Calculated properties

Y₂Ir₂In (Immm) by PET-OMat-S (machine-learned potential) => Hill-averaged shear modulus GH 34.17 GPa, VRH-averaged elastic modulus E 92.99 GPa, Hill-averaged Poisson ratio 0.360, longitudinal wave speed cL in a polycrystal 3.890 km/s, isotropic aggregate VS 1.817 km/s, Debye temperature from elastic constants 218.3 K
Ba₂SrAu (P4/mmm) by PET-MAD-S 1.6 (machine-learned potential) => Hill-averaged shear modulus GH 10.21 GPa, VRH-averaged elastic modulus E 25.63 GPa, C11 40.21 GPa, C12 3.54 GPa, C13 10.03 GPa, C33 29.42 GPa
NiPd₂Cu₃P₆ (R3̄) by PET-OMat-S (machine-learned potential) => Hill-averaged shear modulus GH 26.41 GPa, VRH-averaged elastic modulus E 73.86 GPa, highest Γ-point phonon frequency of the simulation cell 320.4 cm^-1, mixing energy relative to NiCuP₂ and PdCuP₂ in the P3̄m1 structure 16.76 meV/atom, Hill-averaged Poisson ratio 0.399, longitudinal wave speed cL in a polycrystal 5.055 km/s
MgF₂ (Pa3̄) by r²SCAN => Hill-averaged shear modulus GH 65.59 GPa, VRH-averaged elastic modulus E 166.5 GPa, ΔE relative to the rutile structure 58.65 meV/atom, Hill-averaged Poisson ratio 0.269, longitudinal wave speed cL in a polycrystal 7.725 km/s; vs observed: MgF2 (P42/mnm): shear modulus 54.7 GPa (298 K, ultrasonic pulse superposition), Poisson's ratio 0.28 (298 K); MgF2 (rutile, P42/mnm): longitudinal speed of sound 7.4 km/s (polycrystal); MgF2 (tetragonal, P42/mnm): Young's modulus 138.5 GPa
SrPbV₂O₈ (P3̄) by GGA-PBEsol => Hill-averaged shear modulus GH 11.26 GPa, C13 25.28 GPa, C33 95.52 GPa, C44 9.24 GPa
ordered AgZn₀.₅Cd₀.₅ (I4̄m2) by MACE-MPA-0 (machine-learned potential) => Hill-averaged shear modulus GH 15.37 GPa, VRH-averaged elastic modulus E 43.00 GPa, C11 78.66 GPa, C12 74.12 GPa, C13 60.38 GPa, C33 91.51 GPa
TiSi₅C₆ (P3m1) by PET-OMAD-S (machine-learned potential) => Hill-averaged shear modulus GH 119.5 GPa, VRH-averaged elastic modulus E 298.9 GPa, C11 413.9 GPa, C12 106.0 GPa, C13 78.69 GPa, C33 443.5 GPa
Sc₄YN₅ (Immm) by PET-OMAD-S (machine-learned potential) => Hill-averaged shear modulus GH 151.2 GPa, VRH-averaged elastic modulus E 359.6 GPa, Hill-averaged Poisson ratio 0.189, longitudinal wave speed cL in a polycrystal 9.091 km/s, isotropic aggregate VS 5.630 km/s, Debye temperature from elastic constants 812.0 K
Sm₂Ag₂ZnHgGa₄ (C222) by PET-OMat-S (machine-learned potential) => Hill-averaged shear modulus GH 30.13 GPa, VRH-averaged elastic modulus E 79.53 GPa, Hill-averaged Poisson ratio 0.320, longitudinal wave speed cL in a polycrystal 3.639 km/s, isotropic aggregate VS 1.873 km/s, Debye temperature from elastic constants 228.1 K
HfNb3C4 (Pm-3m) by PET-OMat-S (machine-learned potential) => Hill-averaged shear modulus GH 162.8 GPa, VRH-averaged elastic modulus E 406.7 GPa, C11 561.8 GPa, C12 125.1 GPa, C44 133.5 GPa, Hill-averaged Poisson ratio 0.249
Cd₅SSeTe₃ (R3m) by Stillinger-Weber (force field) => Hill-averaged shear modulus GH 24.21 GPa, VRH-averaged elastic modulus E 62.08 GPa, C11 81.33 GPa, C12 31.53 GPa, C13 28.88 GPa, C33 86.63 GPa
CuAl6Ge2 (P-62m) by PET-OMAD-S (machine-learned potential) => Hill-averaged shear modulus GH 24.31 GPa, VRH-averaged elastic modulus E 66.05 GPa, C11 113.5 GPa, C12 79.24 GPa, C13 48.79 GPa, C33 122.3 GPa
MgZrPdAg (F4̄3m) by PET-OMAD-S (machine-learned potential) => Hill-averaged shear modulus GH 34.22 GPa, VRH-averaged elastic modulus E 93.08 GPa, C11 139.3 GPa, C12 96.80 GPa, C44 47.09 GPa, Hill-averaged Poisson ratio 0.360
TiAu₄Ag (C2/m) by GGA-PBEsol => Hill-averaged shear modulus GH 41.56 GPa, VRH-averaged elastic modulus E 114.8 GPa, Hill-averaged Poisson ratio 0.381, longitudinal wave speed cL in a polycrystal 3.721 km/s, isotropic aggregate VS 1.630 km/s, Debye temperature from elastic constants 214.4 K
HgZn₅Se₆ (C222) by PET-MAD-S 1.6 (machine-learned potential) => Hill-averaged shear modulus GH 25.87 GPa, VRH-averaged elastic modulus E 67.55 GPa, Hill-averaged Poisson ratio 0.306, longitudinal wave speed cL in a polycrystal 3.986 km/s, isotropic aggregate VS 2.108 km/s, Debye temperature from elastic constants 243.9 K
KPbSb (P63mc) by PET-MAD-S 1.6+D3(BJ) (machine-learned potential) => Hill-averaged shear modulus GH 13.51 GPa, VRH-averaged elastic modulus E 33.69 GPa, C11 40.75 GPa, C12 14.96 GPa, C13 15.16 GPa, C33 29.86 GPa
ordered In₀.₂Al₀.₈N (I4̄m2) by MACE-MPA-0 (machine-learned potential) => Hill-averaged shear modulus GH 95.36 GPa, VRH-averaged elastic modulus E 244.7 GPa, C11 351.8 GPa, C12 57.57 GPa, C13 152.7 GPa, C33 263.3 GPa
Hf₂ZrRh (P4/mmm) by PET-OMAD-S (machine-learned potential) => Hill-averaged shear modulus GH 46.54 GPa, VRH-averaged elastic modulus E 123.5 GPa, C11 171.0 GPa, C12 115.7 GPa, C13 87.43 GPa, C33 154.1 GPa
LuAlTa₂O₈ (P2/m) by PET-OMAD-S (machine-learned potential) => Hill-averaged shear modulus GH 61.95 GPa, VRH-averaged elastic modulus E 166.3 GPa, Hill-averaged Poisson ratio 0.342, longitudinal wave speed cL in a polycrystal 5.579 km/s, isotropic aggregate VS 2.732 km/s, Debye temperature from elastic constants 404.3 K
Ti4Co7Ni (P2/m) by EAM (force field) => Hill-averaged shear modulus GH 67.65 GPa, VRH-averaged elastic modulus E 177.4 GPa, highest Γ-point phonon frequency of the simulation cell 412.5 cm^-1, Hill-averaged Poisson ratio 0.311, longitudinal wave speed cL in a polycrystal 5.934 km/s, isotropic aggregate VS 3.106 km/s
Ga2SeTe2 (Cc) by MACE-MPA-0 (machine-learned potential) => Hill-averaged shear modulus GH 15.27 GPa, VRH-averaged elastic modulus E 37.97 GPa, Hill-averaged Poisson ratio 0.244, longitudinal wave speed cL in a polycrystal 2.982 km/s, isotropic aggregate VS 1.736 km/s, Debye temperature from elastic constants 182.4 K
MgCd4Te5 (Imm2) by PET-OMat-S (machine-learned potential) => Hill-averaged shear modulus GH 12.51 GPa, VRH-averaged elastic modulus E 33.51 GPa, Hill-averaged Poisson ratio 0.339, longitudinal wave speed cL in a polycrystal 3.164 km/s, isotropic aggregate VS 1.561 km/s, Debye temperature from elastic constants 158.1 K
Mg₄Bi₂O (I4/mmm) by MACE-MPA-0 (machine-learned potential) => Hill-averaged shear modulus GH 27.14 GPa, VRH-averaged elastic modulus E 66.97 GPa, C11 76.79 GPa, C12 21.50 GPa, C13 24.56 GPa, C33 82.61 GPa
PdPtS₄Cl₄ (P1̄) by PET-OMAD-S+D3(BJ) (machine-learned potential) => Hill-averaged shear modulus GH 23.09 GPa, VRH-averaged elastic modulus E 58.30 GPa, highest Γ-point phonon frequency of the simulation cell 448.6 cm^-1, mixing energy relative to PtS₂Cl₂ and PdS₂Cl₂ in the C2/m structure -1.117 meV/atom, Hill-averaged Poisson ratio 0.263
Ti6LiZn2Sn3 (C2/m) by PET-OMat-S (machine-learned potential) => Hill-averaged shear modulus GH 53.41 GPa, VRH-averaged elastic modulus E 136.0 GPa, highest Γ-point phonon frequency of the simulation cell 421.7 cm^-1, mixing energy relative to Ti₂ZnSn and Ti₂LiSn in the P4/mmm structure -7.520 meV/atom, Hill-averaged Poisson ratio 0.273, longitudinal wave speed cL in a polycrystal 5.241 km/s
RbSnTe₂F (P2₁/m) by GGA-PBEsol => Hill-averaged shear modulus GH 12.12 GPa, VRH-averaged elastic modulus E 30.37 GPa, Hill-averaged Poisson ratio 0.253, longitudinal wave speed cL in a polycrystal 2.635 km/s, isotropic aggregate VS 1.516 km/s, Debye temperature from elastic constants 161.1 K
Pb6Se4S (C2) by GGA-PBEsol => Hill-averaged shear modulus GH 16.52 GPa, VRH-averaged elastic modulus E 43.33 GPa, highest Γ-point phonon frequency of the simulation cell 183.6 cm^-1, mixing energy relative to Pb₆S₅ and Pb₆Se₅ in the C2/m structure 5.152 meV/atom, Hill-averaged Poisson ratio 0.311, longitudinal wave speed cL in a polycrystal 2.691 km/s
BeHg3Te4 (I-42m) by r²SCAN => Hill-averaged shear modulus GH 18.27 GPa, VRH-averaged elastic modulus E 48.18 GPa, C11 59.93 GPa, C12 36.66 GPa, C13 36.77 GPa
AgSbSe (Pnma) by GGA-PBEsol => Hill-averaged shear modulus GH 10.97 GPa, VRH-averaged elastic modulus E 30.48 GPa, Hill-averaged Poisson ratio 0.390, longitudinal wave speed cL in a polycrystal 3.180 km/s, isotropic aggregate VS 1.352 km/s, Debye temperature from elastic constants 149.0 K
CaSc₂HfO₆ (R3̄) by GGA-PBEsol => Hill-averaged shear modulus GH 62.94 GPa, VRH-averaged elastic modulus E 158.4 GPa, C11 296.0 GPa, C12 97.42 GPa, C13 42.74 GPa
Be₂F₃I (Cm) by rVV10 => Hill-averaged shear modulus GH 6.74 GPa, VRH-averaged elastic modulus E 17.44 GPa, Hill-averaged Poisson ratio 0.293
BaAuGa3 (I4mm) by PET-OMat-S (machine-learned potential) => Hill-averaged shear modulus GH 25.59 GPa, VRH-averaged elastic modulus E 65.59 GPa, C11 82.07 GPa, C12 28.90 GPa, C13 36.22 GPa, C33 84.70 GPa